According to r2SCAN, zinc blende InSb (uniaxial [111] strain of +0.5%) has a cell volume per atom of 35 Å³ per atom. Experimentally, unstrained InSb (F-43m) has a volume of 34.12 Å³/atom (diffraction).